| formula | space group | case | experiment | theory | remark | V/N [Å^3/atom] |
|---|---|---|---|---|---|---|
| chalcopyrite copper aluminum selenide | - | +0.75% uniaxial strain along [110] | unstrained CuAlSe2 (I-42d): volume = 21.54 Å³/atom (diffraction) | r²SCAN | - | 21.7 |
| α-elemental nitrogen | Pa-3, cubic | - | - | r2SCAN+D3(BJ) | doubtful: two programs disagree under rVV10 | 21.5 |